Simulation summary

formula, symmetry, method, V/N [A^3/atom], experiment
GaNTi3, No. 221, DFT-r2SCAN, 14, -
AgAsHg2O4, No. 55, DFT-r2SCAN, 17, volume = 16.38 Å³/atom (diffraction)
Ba2Cu6La, No. 191, DFT-r2SCAN, 23, -
CaO4S, No. 31, DFT-r2SCAN, 13, CaO4S (Cmcm): volume = 12.73 Å³/atom (diffraction)
AgPdTi4, No. 123, DFT-r2SCAN, 17, -
P2SY3, No. 164, DFT-r2SCAN, 22, -
Ge4Ta3Zr2, No. 14, DFT-r2SCAN, 17, -
Sn2Ta5V, No. 115, DFT-r2SCAN, 18, -